First-principles data

formula	space group	case	theory	remark	result	experiment
cadmium tin antimonide CdSnSb2	P3m1, no. 156	neutral Sb antisite on the Sn site, calculated in a cell of 36 atoms	PBEsol	-	electronic DOS in a window of about ±0.4 eV centered on the Fermi energy 0.314 states/eV per atom	-
lanthanum yttrium aluminum oxide LaYAl2O6	R32, no. 155	Bi substituting for Y, 1 of 4 replaced	PBE	-	lattice parameter a 5.376 Å; unit cell dimension c 13.04 Å; average bond length at the dopant site (3 nearest neighbors) 2.380 Å; volume change per atom 0.764 %	-
intermetallic RuFe2Ni	P4/mmm, no. 123	(110) surface plane, film thickness 8.4 Å	AM05	-	magnetic moment per atom 1.63 Bohr magnetons per atom	-
copper disulfide (CuS2)	Pa-3, no. 205	(001) surface plane, film thickness 8.6 Å	LDA	-	nearest-neighbor distance averaged over all atoms 2.136 Å; slab thickness d between the centres of the outermost atoms 6.891 Å; closest atom–atom distance 2.036 Å	-
copper tin oxide CuSnO2	P4mm, no. 99	sheet, 2-layer-thick film	PBE+D3	doubtful	WF 4.81 eV	-
Ta3Te2S4	-	sheet	PBE	doubtful: it includes the strain energy of another functional's geometry	E_mix (reference: TaS2 and TaTe2 sheets of the same type) 7.057 meV/atom	-
lanthanum orthoantimonate (LaSbO4)	Pbcn, no. 60	(010) surface plane, film thickness 6.5 Å	HSE06@PBE	-	calculated smallest direct gap 4.392 eV	-
chalcopyrite zinc germanium arsenide	I-42d, no. 122	(110) surface plane, film thickness 4.1 Å	PBE	-	specific surface energy 0.46 J/m²	-
strontium calcium oxide Sr3Ca2O5	C2/m, no. 12	Ba substituting for Sr (site 2 of 2), 1 of 9 replaced	LDA	doubtful	substitution energy 1.02 eV	-
Mg2GaAl3O8	P1	neutral Mg vacancy (site 2 of 2), 28-atom cell	r2SCAN	-	net μ_spin per cell 2 μB; largest on-site spin moment 0.517 μB	-
K6Si2O7	P21/c, no. 14	N substituting for O (site 3 of 4), 1 of 14 replaced	PBEsol	-	net μ_spin per cell 1 μB; largest on-site spin moment 0.484 μB	-
Föppl-structure lithium peroxide	-	neutral vacancy on the O sublattice, in the oxygen-rich limit, using a cell of 32 atoms	LDA	doubtful: it includes the strain energy of another functional's geometry	E_f 1.30 eV	-
intermetallic MoRu	P-6m2, no. 187	-	PBE	-	lattice parameter a 2.771 Å; unit cell dimension c 4.447 Å; mass per unit volume 11.06 g/cm3; nearest-neighbor distance averaged over all atoms 2.739 Å; closest atom–atom distance 2.739 Å	-
Li6VBr7Cl	I4mm, no. 107	-	LDA	-	V/N 19.4 Å³ per atom	-
La4Sn3	I-43d	-	PBEsol	-	calculated bandgap 0.00 eV	-
Sn2SSe3	P21/m, no. 11	-	LAK	doubtful: it includes the strain energy of another functional's geometry	formation enthalpy -0.37 eV/atom	-
NaLiSi4N6	Cm	-	PBEsol	-	harmonic mean of the directional hole effective masses 2.362 m₀; VRH shear modulus G 116.8 GPa; polycrystalline Young's modulus (Hill) 286.4 GPa; ω_max(Γ) of the simulation cell 1132 1/cm; enthalpy of mixing ΔH_mix from the Cmc21 end members NaSi2N3 and LiSi2N3 12.29 meV/atom; Hill-averaged Poisson ratio 0.226	-
WC-type tantalum carbide	-	(11-20) surface plane, film thickness 7.6 Å	r²SCAN+SOC	-	WF 4.03 eV	TaC (Fm-3m): work function 3.93 eV (298 K)
TiSi2-type titanium digermanide	-	(010) surface plane, film thickness 6.4 Å	PBEsol	-	electronic DOS in a window of about ±0.2 eV centered on the Fermi energy 0.514 states/eV per atom	-
indium gallium nitride InGaN2	P3m1, no. 156	(11-20) surface plane, film thickness 10.1 Å	AM05	-	valence band maximum below the vacuum level 5.35 eV	-
demicheleite-(Br) (bismuth sulfobromide)	-	neutral S antisite on the Br site, 24-atom supercell, referenced to the pure elements	LDA	doubtful: it includes the strain energy of another functional's geometry	E_f 2.37 eV	-
WMoS2Te2	P-6m2, no. 187	Se substituting for S, 1 of 8 replaced	rev-vdW-DF2	-	substitution energy 0.37 eV	-
Ge3Si	R-3m, no. 166	B substituting for Si, 1 of 8 replaced	PW91	doubtful: it includes the strain energy of another functional's geometry	substitution energy 0.95 eV	-
Si5C3Ge2	C2, no. 5	(100) surface plane, film thickness 15.3 Å	RPBE	-	calculated bandgap 0.42 eV	-
MnP-type PdSi	Pnma	(100) surface, 5.5 Å film	rev-vdW-DF2	-	WF 5.13 eV	-
intermetallic MgAg2	Cmcm, no. 63	(001) surface plane, film thickness 4.8 Å	PBE	doubtful: the k-mesh, or the interpolation on it, may be too coarse	WF 4.02 eV	-
manganese iron boride MnFeB2	Pmn21, no. 31	-	PBEsol	-	electronic DOS in a window of about ±0.2 eV centered on the Fermi energy 0.544 states/eV per atom; spin polarisation in the vicinity of the Fermi level -51.41 %; VRH shear modulus G 176.1 GPa; polycrystalline Young's modulus (Hill) 441.9 GPa; largest on-site spin moment 1.614 μB	-
barium manganate(V) (Ba3Mn2O8)	R-3m, no. 166	-	r2SCAN	-	largest on-site spin moment 1.678 μB	-
Ge2SSe	Pmc21, no. 26	sheet, 3-layer-thick film	rVV10	-	calculated smallest direct gap 1.137 eV	bulk Ge2SSe (alloy, Pnma): smallest direct gap 1.38 eV (polarised absorption and photoreflectance)
tungsten molybdenum carbide WMoC	P3m1, no. 156	-	vdW-DF	-	electronic DOS in a window of about ±0.2 eV centered on the Fermi energy 0.466 states/eV per atom; average electron speed at the Fermi level 6.537 10⁵ m/s	-
gallium(II) sulfide (GaS)	R3m, no. 160	sheet, 1 layer thick	r²SCAN+D3(BJ)	doubtful: it includes the strain energy of another functional's geometry	formation enthalpy -0.79 eV/atom	-
Al4As2S3	P-6m2	-	PBE	-	V/N 20.1 Å³ per atom	-